Simulation summary

When InAlB8P6Sb4 [Pm] (uniaxially strained by -1% along [010]) is calculated with DFT-HSE06, the longest distance from Sb to its first shell of neighbours is 2.253 Å and the mean transverse strain is 0.168 %.
When the hafnium gallium sulfide Hf4GaS8 [F-43m] is calculated with AM05, the density of states within about 0.4 eV of the Fermi level is 0.401 states/eV per atom.
We ran DFT-PBEsol on La2NiPtO6 [P21/c] (no spin) and found that its volume is 12.1 Å³ per atom.
We ran DFT-HSE06 on the magnesium cadmium mercury selenide MgCdHgSe3 [C222_1] and found that its calculated band gap is 1.50 eV.
When the Mn-Fe-Co compound Mn3Fe2Co2 [Fmmm] is calculated with DFT-PBEsol, the volume is 10.7 Å³ per atom.
We ran AM05 on A15 Cr3Ge and found that its volume is 11.5 Å³ per atom.
When Pt7GeSi6 [P4/mmm] (on the lattice of Co7GeSi6) is calculated with DFT-PBEsol, the mean distance to the nearest neighbour is 2.393 Å and the mean distance from the Pt site to its first shell of neighbours is 2.455 Å.
When the Ti-Mo-Ni compound Ti2MoNi [Fm-3m] is calculated with AM05 (remark: doubtful: it includes the strain energy of another functional's geometry), the formation energy is -0.28 eV per atom.
We ran DFT-r2SCAN on SrRu2GeAs [Fmm2] (I4mm order) and found that its density of states within about 0.4 eV of the Fermi level is 0.460 states/eV per atom.
When HfAlPd6 [P4/mmm] is calculated with HSE03, the density of states within about 0.4 eV of the Fermi level is 0.355 states/eV per atom.
When Mn3FePb2F12 [C2] is calculated with DFT-PBEsol (remark: without LO-TO splitting), the highest zone-center phonon frequency is 411 cm⁻¹.
When the Hf-Cu-Pb compound HfCuPb [Pnma] is calculated with DFT-PBEsol, the volume is 18.9 Å³ per atom.
We ran CHGNet 0.3.0 (machine-learned potential) on La2Ni4InSi3 [P-4m2] (-1.5% uniaxial strain along [100]) and found that its energy relative to the unstrained cell is 0.469 meV/atom and its uniaxial stress, positive in tension is -0.598 GPa.
When Ni2Co2Ti3ZrGe4 [Pm] is calculated with DFT-HSE06, the volume is 14.0 Å³ per atom.
When Ga3B2As4Sb [Cm] (fixed In3B2As4Sb cell) is calculated with DFT-r2SCAN, the mean distance to the nearest neighbour is 2.330 Å and the mean distance from the Ga site to its 4 nearest neighbours is 2.562 Å.
When C8H7BrO2 [P-1] (at 8 GPa) is calculated with r²SCAN+D3(BJ) (remark: without LO-TO splitting), the highest zone-center phonon frequency is 3278 cm⁻¹.
When Ti2Zr2O [P4/mmm] (+1.6% biaxial strain in the (110) plane) is calculated with OFR2, the calculated band gap is 0.00 eV.
We ran DFT-HSE06 on Ag2CdGeSe3Te [Cm] (-1% uniaxial strain along [100]) and found that its lattice constant a is 8.495 Å, its lattice constant b is 8.420 Å, its lattice constant c is 7.507 Å, its density is 5.694 g/cm³, its mean distance to the nearest neighbour is 2.512 Å and its shortest distance from Ag to its first shell of neighbours is 2.651 Å.
When the hafnium zirconium tin selenide Hf2ZrSn2Se10 [P-3m1] (+2% (0001) biaxial strain, out-of-plane dimension fixed) is calculated with PET-MAD-S 1.6+D3(BJ) (machine-learned potential), the energy relative to the unstrained cell is 8.739 meV/atom and the mean in-plane stress, positive in tension is 2.595 GPa.
When Cd5CrNi2O8 [P4/mmm] is calculated with DFT-PBEsol, the volume is 11.9 Å³ per atom.
We ran AM05 on Rh2MnSe6 [C2/m] and found that its net magnetic moment is 0.19 μB per atom.
When AgRu2Al3In [Amm2] is calculated with PET-OMAD-S (machine-learned potential), the formation energy is -0.19 eV per atom.
When the Mn-Fe-Sn compound MnFeSn [Pnma] (ε_biax = -3.6% in the (001) plane) is calculated with DFT-PBEsol, the longest distance from Mn to its first shell of neighbours is 2.729 Å and the strain normal to the (001) plane is 3.004 %.
We ran MACE-MPA-0 (machine-learned potential) on the Co-Ag-Sn compound CoAg3Sn4 [P-3m1] and found that its formation energy is 0.04 eV per atom.
We ran rev-vdW-DF2 on C4H6O2 [P2_1/c] and found that its calculated band gap is 4.98 eV.
We ran rev-vdW-DF2 on the iridium oxide IrO2 [R-3m] and found that its volume is 12.0 Å³ per atom. Experiment gives IrO2 (P42/mnm) a volume of 10.68 Å³/atom (diffraction).
When Sc4TiMnCu6 [P-3m1] is calculated with PET-OMat-S (machine-learned potential), the shear modulus (Hill average) is 38.92 GPa, the Young's modulus (Hill average) is 102.5 GPa, the elastic constant C11 is 149.4 GPa, the elastic constant C12 is 59.19 GPa, the elastic constant C13 is 64.16 GPa and the elastic constant C33 is 163.6 GPa.
We ran DFT-PBEsol on the francium copper silver phosphide Fr3CuAg2P2 [C2/m] and found that its volume is 30.6 Å³ per atom.
We ran DFT-PBEsol on the Ca-La-Co-Bi compound CaLa2CoBi [Imma] (ε_biax = +0.5% in the (001) plane) and found that its density of states within about 0.2 eV of the Fermi level is 0.687 states/eV per atom, its energy relative to the unstrained cell is 0.470 meV/atom and its mean in-plane stress, positive in tension is 0.510 GPa.
When the Fe-Mn-Ni compound FeMnNi3 [Imm2] is calculated with PET-OMat-S (machine-learned potential), the bulk modulus is 143 GPa.
When ordered Na0.8Li0.2I [R-3m] is calculated with DFT-HSE06, the calculated smallest direct gap is 4.702 eV.
When Cu2CoAl4 [P4/mmm] is calculated with MACE-MPA-0 (machine-learned potential), the elastic constant C44 is 69.54 GPa, the Poisson's ratio (Hill average) is 0.314, the longitudinal speed of sound in a polycrystal is 6.390 km/s, the transverse speed of sound in a polycrystal is 3.328 km/s and the elastic Debye temperature is 461.3 K.